First-principles data

At the evGW0@PBEsol level, C8H8N2O2 in #15 (external pressure of 4.5 GPa) shows a calculated band gap of 4.07 eV.
According to DFT-PBEsol, ZrB12 in #225 ((111) in-plane biaxial strain of +1.2%) has a density of states within about 0.4 eV of the Fermi energy of 0.102 states/eV per atom, a ΔE vs. the undeformed cell of 4.309 meV atom⁻¹ and a mean in-plane normal stress in the tension-positive convention of 7.329 GPa.
At the DFT-r2SCAN level, Nb12InAl3 in Pmmm (-0.75% uniaxial strain along [010]) shows a density of states within about 0.4 eV of the Fermi energy of 1.138 states/eV per atom, a ΔE vs. the undeformed cell of 0.720 meV atom⁻¹ and a uniaxial stress (tension positive) of -1.265 GPa.
According to EAM (force field), MoPtAu in #65 has an incompressibility of 156 GPa.
At the r2SCAN+D3(BJ)-ATM level, Y6In3O2 in I4/mmm (+0.8% biaxial strain in the (001) plane) shows a density of states within about 0.4 eV of the Fermi energy of 0.465 states/eV per atom, a ΔE vs. the undeformed cell of 1.133 meV atom⁻¹ and a mean in-plane normal stress in the tension-positive convention of 1.006 GPa.
At the PET-OMat-S (machine-learned potential) level, Y4CuZnGa2 in #166 (remark: without LO-TO splitting) shows a maximum zone-center phonon frequency (no LO-TO splitting) of 167 cm-1.
At the rVV10 level, C2H2N6O4 in P21/c (at 4.5 GPa) shows a cell volume per atom of 9.3 Å^3/atom. Experimentally, C2H2N6O4 (P21/c) at ambient pressure has a volume of 11.47 Å³/atom (293 K, diffraction).
According to EAM (force field), FePd2Ni in #139 has an elastic tensor component C44 of 83.56 GPa, a ν_VRH of 0.368, a longitudinal wave speed c_L in a polycrystal of 4.784 km/s, a polycrystalline transverse sound velocity of 2.187 km/s and a θ_D from the mean sound velocity of 310.1 K.
According to revTPSS, Mg2Al in #62 has a density of states within about 0.4 eV of the Fermi energy of 0.391 states/eV per atom and an energy difference ΔE with respect to the C2/c phase of 12.65 meV atom⁻¹.
At the r2SCAN+D3(BJ) level, C13H6F3I2N in #19 (external pressure of 4 GPa) (remark: doubtful: the cell isn't fully relaxed) shows a CBM effective mass of 3.27 m_0.
At the DFT-HSE06 level, Mn5CoNi in R3m (+1% biaxial strain in the (0001) plane) shows a calculated band gap of 0.00 eV.
According to DFT-PBEsol, NaLiGe2Cl6 in #146 has an elastic tensor component C44 of 6.46 GPa, a ν_VRH of 0.260, a longitudinal wave speed c_L in a polycrystal of 2.498 km/s, a polycrystalline transverse sound velocity of 1.423 km/s and a θ_D from the mean sound velocity of 160.4 K.
At the DFT-r2SCAN level, ScIrFeB2 in #119 shows a density of states within about 0.2 eV of the Fermi energy of 0.399 states/eV per atom, a spin polarisation in the vicinity of the Fermi level of -10.90 %, a G_H of 115.4 GPa, a Hill Young's modulus E_H of 295.3 GPa, an elastic tensor component C11 of 336.9 GPa and an elastic tensor component C12 of 228.2 GPa.
According to DFT-r2SCAN, Ag3Au3O4 in #166 (+1.2% [0001] uniaxial strain) has a length of lattice vector a of 6.545 Å, a unit-cell parameter c of 13.48 Å, a density ρ of 9.745 g cm⁻³, an average nearest-neighbor distance ⟨d_NN⟩ of 2.023 Å, a shortest Ag–X distance (X in the first shell) of 2.027 Å and a maximum first-shell Ag–neighbour separation r_max of 2.027 Å.
According to DFT-r2SCAN, YHfZr6Cu4 in #107 has a ΔH_f of -0.10 eV/atom.
At the sX-LDA level, Al2Ti2O7 in C2/c shows a calculated band gap of 5.24 eV.
At the optB88-vdW level, Ta2W3Ti2 in #166 (keeping the Ta2W3Mo2 lattice) shows a density of states within about 0.2 eV of the Fermi energy of 1.256 states/eV per atom.
At the DFT-PBEsol level, UGeS in #139 shows a ΔH_f of -0.99 eV/atom.
At the DFT-r2SCAN level, Nb2BiS6 in #12 ((001) in-plane biaxial strain of -1.5%) shows a length of lattice vector a of 11.43 Å, a unit cell dimension b of 4.754 Å, a unit-cell parameter c of 8.434 Å, a density ρ of 4.676 g cm⁻³, an average nearest-neighbor distance ⟨d_NN⟩ of 2.447 Å and a shortest Nb–X distance (X in the first shell) of 2.382 Å.
According to DFT-r2SCAN, In6N5As in #157 has a length of lattice vector a of 6.354 Å, a unit-cell parameter c of 5.936 Å, a density ρ of 6.671 g cm⁻³, an average nearest-neighbor distance ⟨d_NN⟩ of 2.201 Å, a shortest As–X distance (X in the first shell) of 2.564 Å and a maximum first-shell As–neighbour separation r_max of 2.608 Å.
According to DFT-r2SCAN, Ba2HfZrF12 in #21 (+1.5% biaxial strain in (100), no Poisson relaxation) (remark: doubtful: two programs disagree under PBEsol) has a ΔE vs. the undeformed cell of 3.066 meV atom⁻¹.
At the DFT (LDA) level, Pt5Cu in Amm2 (remark: doubtful: it includes the strain energy of another functional's geometry) shows an energy difference ΔE with respect to the Cmmm phase of 83.28 meV atom⁻¹.
At the DFT-r2SCAN level, ZrRuSi in #62 (keeping the TiRuSi lattice) shows a calculated band gap of 0.00 eV. In experiments on unstrained ZrRuSi (Fe2P type, P-62m), the band gap is 0 eV (a metal, no gap).
At the DFT-r2SCAN level, Sc3GeN2 in #194 (external pressure of 6 GPa) shows a length of lattice vector a of 3.187 Å, a unit-cell parameter c of 18.50 Å, a density ρ of 4.808 g cm⁻³, an average nearest-neighbor distance ⟨d_NN⟩ of 2.298 Å, a shortest Ge–X distance (X in the first shell) of 2.824 Å and a maximum first-shell Ge–neighbour separation r_max of 3.187 Å.